{"formula": "Zn6SeS2Te3", "sg": "P31m", "xc": "PBEsol", "lowest optical phonon at the zone centre (negative if imaginary) [cm⁻¹]": 47.02}
{"formula": "Ca2Zr2Se3Te3", "sg": "Amm2, orthorhombic", "xc": "PET-OMat-S (machine-learned potential)", "volume [Å³ per atom]": 33}
{"formula": "RuFe2Co", "sg": "P4/mmm, tetragonal", "xc": "PBEsol", "lowest optical phonon at the zone centre (negative if imaginary) [cm⁻¹]": 163.1}
{"formula": "ZrSi2O6", "sg": "C222, orthorhombic", "case": "(100) biaxial strain, ε = -1.5%", "xc": "HSE06@PBE", "calculated band gap [eV]": 6.8}
{"formula": "Sn3PbSeS3", "sg": "Immm, orthorhombic", "xc": "SevenNet-l3i5 (machine-learned potential)", "bulk modulus [GPa]": 53}
{"formula": "NbMoSi4", "sg": "Cmme, orthorhombic", "xc": "PET-OMAD-S (machine-learned potential)", "formation energy [eV per atom]": -0.6}
{"formula": "Cd4Zn2S5Te", "sg": "P3m1", "xc": "HSE03", "calculated smallest direct gap [eV]": 0.956}
{"formula": "MnGa4", "sg": "Im-3m, cubic", "case": "+3% axial strain in the [111] direction", "xc": "rSCAN", "density of states within about 0.4 eV of the Fermi level [states/eV per atom]": 0.246, "largest spin moment on one atom [μB]": 1.933, "energy relative to the unstrained cell [meV/atom]": 7.646, "uniaxial stress, positive in tension [GPa]": 4.646, "experimental value": "unstrained MnGa4 (cubic PtHg4 type, Im-3m): ordered moment 0.8 μB (for Mn, 1.5 K, neutron powder diffraction)"}
{"formula": "In2ClBr", "case": "atomically thin sheet, both in-plane lattice constants changed by +1%", "xc": "r2SCAN", "electron effective mass [electron masses]": 0.38}
{"formula": "hexagonal Rb3Sb", "case": "-3% axial strain in the [1-100] direction", "xc": "PBE0@PBE", "calculated smallest direct gap [eV]": 1.446, "experimental value": "unstrained Rb3Sb (β, Fm-3m): band gap 1.0 eV"}
{"formula": "GdAg6Ge4", "sg": "Amm2, orthorhombic", "xc": "PBE+U", "volume [Å³ per atom]": 20}
{"formula": "Cr2SeTe", "sg": "Amm2, orthorhombic", "case": "(100) biaxial strain, ε = -2.25%", "xc": "MACE-MPA-0 (machine-learned potential)", "volume [Å³ per atom]": 21}